First-principles data

Task: estimate the SevenNet-0+D3(BJ) (machine-learned potential) result for BiVC2 (space group P6_3mc, #186) ((0001) biaxial strain, ε = +1.2%) (remark: doubtful: it relaxed to a cell whose proportions differ from the given one's by over 8%).
Answer: energy difference ΔE with respect to the unstrained lattice 2.021 meV/atom and mean in-plane stress (negative in compression) 1.839 GPa

Q: What does GGA-PBEsol give for In2AlSb3 (space group C222_1, #20)?
A: The computed electronic band gap is 0.23 eV.

Task: estimate the LDA result for GaAl2N3 (space group P3m1) (P3m1 order with 33% unlike pairs) (remark: doubtful: it includes the strain energy of another functional's geometry).
Answer: E_form -1.45 eV/atom

Task: estimate the GGA-PBEsol result for TiW2Al (space group Fm-3m, #225).
Answer: average DOS within approximately ±0.2 eV of the Fermi level 1.490 states/eV per atom and mean Fermi velocity ⟨v_F⟩ 2.821 10⁵ m/s

Task: estimate the GGA-PBEsol result for ordered W0.75Mo0.25 (space group P2/m, #10) (+1.5% axial strain in the [100] direction).
Answer: atomic volume 15.7 Å^3/atom

Q: What does GGA-PBE give for Ruddlesden-Popper Ba2PbO4 (space group I4/mmm) (at 15 GPa)?
A: The unit cell dimension a is 4.181 Å, the lattice constant c is 13.01 Å, the density ρ is 7.970 g cm⁻³, the mean NN distance is 2.213 Å, the shortest O nearest-neighbour distance is 2.091 Å and the d_max from O to its first coordination shell is 2.147 Å.
Experiment gives Ba2PbO4 (I4/mmm) at ambient pressure a = 4.296, c = 13.3 Å (diffraction). Experiment gives Ba2PbO4 (tetragonal, I4/mmm) at ambient pressure a density of 7.34 g/cm³.

Task: estimate the GGA-PBE result for FeSbAs (space group Pmn2_1, #31) ((001) biaxial strain, ε = -0.5%).
Answer: d_max from Fe to its first coordination shell 2.579 Å and out-of-plane strain normal to (001) 0.170 %

Q: What does GGA-PBEsol give for D019 Fe3Ge?
A: The unit cell dimension a is 5.077 Å, the lattice constant c is 4.160 Å, the density ρ is 8.589 g cm⁻³ and the mean NN distance is 2.493 Å.
As measured, Fe3Ge (P63/mmc) has a = 5.169, c = 4.222 Å (diffraction).

Task: estimate the B3LYP result for rock-salt magnesium monoxide (-1.5% axial strain in the [111] direction).
Answer: computed electronic band gap 6.69 eV
Measurements on unstrained MgO (rock-salt, Fm-3m) find a band gap of 7.8 eV (approximate).

Q: What does PET-OMAD-S (machine-learned potential) give for B1 lanthanum monoselenide?
A: The E_form is -1.88 eV/atom.
Experiment gives LaSe (Fm-3m) a formation enthalpy of -398.5 kJ/mol (298 K).

Q: What does HSE give for ordered Cd0.25Zn0.75O (space group Pm, #6) ((001) biaxial strain, ε = +3%)?
A: The computed electronic band gap is 1.75 eV.
In the lab, Cd0.25Zn0.75O (alloy, P63mc) shows a band gap of 2.46 eV (film, near-band-edge luminescence).

Task: estimate the GGA-PBE result for InGaPAs (space group P3m1, #156) (3 GPa) (remark: doubtful: the gap is so narrow that the bands may be crossed or inverted).
Answer: computed electronic band gap 0.08 eV

Q: What does GGA-PBEsol give for Sn5Si6 (space group C2/c) (at 6 GPa)?
A: The unit cell dimension a is 8.839 Å, the lattice parameter b is 8.495 Å, the lattice constant c is 11.69 Å, the density ρ is 5.829 g cm⁻³, the mean NN distance is 2.539 Å and the shortest Sn nearest-neighbour distance is 2.683 Å.

Q: What does GGA-PBEsol give for Hf2CoNi3Si4 (space group C222, #21)?
A: The unit cell dimension a is 5.242 Å, the lattice parameter b is 9.650 Å, the lattice constant c is 5.239 Å, the density ρ is 8.826 g cm⁻³ and the mean NN distance is 2.362 Å.

Task: estimate the optB88-vdW result for Ir11Ni (space group P-6m2, #187) (6 GPa).
Answer: average DOS within approximately ±0.4 eV of the Fermi level 1.294 states/eV per atom

Q: What does r²SCAN give for ordered GeSe0.4Te0.6 (space group R-3m, #166) (2 GPa)?
A: The atomic volume is 24.0 Å^3/atom.

Task: estimate the r²SCAN result for GaB5As6 (space group Pmm2, #25).
Answer: atomic volume 15.0 Å^3/atom

Task: estimate the PBE+D3(BJ) result for Au5Ag6Sb3 (space group P3m1) (remark: doubtful: it includes the strain energy of another functional's geometry).
Answer: E_form 0.12 eV/atom

Q: What does MACE-MPA-0 (machine-learned potential) give for YInN2 (space group R-3m)?
A: The atomic volume is 13.9 Å^3/atom.

Q: What does GGA-PBE give for Zr5CN4 (space group R-3m, #166)?
A: The average DOS within approximately ±0.2 eV of the Fermi level is 0.322 states/eV per atom.

Q: What does mBJ give for Ga2AlAs3 (space group Imm2)?
A: The computed E_g (direct) is 1.875 eV.

Q: What does rigid-ion Morse (force field) give for TiGeSi2O8 (space group Immm)?
A: The wavenumber of the lowest-lying optical phonon at the Brillouin zone centre (negative if imaginary) is 121.4 cm^-1.

Task: estimate the GGA-PBEsol result for Fe3Co2O5 (space group R-3m, #166) (-0.5% axial strain in the [0001] direction) (remark: doubtful).
Answer: average DOS within approximately ±0.2 eV of the Fermi level 0.847 states/eV per atom and spin polarization ratio near the Fermi energy -86.46 %

Task: estimate the GGA-PBE result for HfNb7C2N6 (space group Pmm2, #25) ((100) biaxial strain, ε = -2.4%).
Answer: average DOS within approximately ±0.4 eV of the Fermi level 0.430 states/eV per atom, energy difference ΔE with respect to the unstrained lattice 31.07 meV/atom and mean in-plane stress (negative in compression) -19.25 GPa